DFT results

compound, space group, method, average volume per atom [Å³/atom], observed
Sr2MgB2O6, "C2/m, No. 12", r2SCAN meta-GGA, 11.3, "volume 11.35 Å³/atom (113 K, diffraction)"
CaCu5-type Cu5Sr, -, r2SCAN meta-GGA, 15.7, volume 16.21 Å³/atom (diffraction)